Simulation summary

| compound | space group | system | lab value | method | result |
|---|---|---|---|---|---|
| La2Pt3Si | P21/m | - | - | r2SCAN with the coupling to phonons | r2SCAN Sommerfeld coefficient 12.40 mJ/(mol K²) |
| AgHg2AlSe4 | I-42m | - | - | AMSET without the carriers' screening of phonons (r2SCAN's bands fitted to HSE06's, with spin-orbit coupling) | relative contribution of polar optical phonons to electron scattering in the pure crystal at 600 K 96 %; thermoelectric power factor (PF) anisotropy ratio, best/worst axis, with electron doping optimised for the best axis (AMSET, T = 600 K) 1.1; n-type PF_max at 600 K (AMSET, best axis) 3.1 μW/(cm K²); σ (AMSET, n_e = 10¹⁹ cm⁻³, T = 600 K) 187 S/cm; μ_e (n = 10¹⁹ cm⁻³, 600 K, AMSET) 117 cm²/(V s) |
| MgNbFe4 | F-43m | - | - | r2SCAN meta-GGA | formation energy per atom 0.02 eV/atom |
| RbScO2 | P63/mmc | - | volume 14.63 Å³/atom (diffraction) | r2SCAN meta-GGA | average volume per atom 14.6 Å³ per atom |
| PrPdAl | P-62m | - | - | r2SCAN meta-GGA | formation energy per atom -0.81 eV/atom |
| IrAg7 | Fm-3m | - | - | r2SCAN meta-GGA | formation energy per atom 0.17 eV/atom |
| TiW7(001) | P4/mmm | - | - | r2SCAN+rVV10 | surface energy 4.38 J/m2 |
| AgMg2InSe4(11-1) | Cm | - | - | r2SCAN meta-GGA | surface energy 0.40 J/m2 |
| Ag2GaAlTe4 | I-4 | - | - | HSE06 hybrid DFT | largest eigenvalue of the κ_l tensor at 300 K (HSE06 + BTE) 2.03 W/(m K) |
| LiZr2N3 | Cmcm | - | - | Boltzmann equation in the hybrid HSE06 | relative coherence contribution to the lattice thermal conductivity at 300 K (BTE, HSE06) 2.60 %; lattice thermal conductivity anisotropy ratio κ_max/κ_min at 300 K (BTE, HSE06) 2.09; lattice thermal conductivity along the least conductive direction at 300 K (BTE, HSE06) 10.04 W/(m K); mean frequency-normalised phonon linewidth at 300 K from HSE06 Boltzmann transport 1.81 %; directionally averaged HSE06 κ_L at 300 K 14.0 W/(m K) |
| ZrSb | Cmcm | (041) surface | - | r2SCAN meta-GGA | surface energy 1.12 J/m2 |
| Ra8Ga8O19 | C2/m | - | - | HSE06 hybrid DFT | calculated smallest valence-to-conduction band separation at the same k-point 2.65 eV |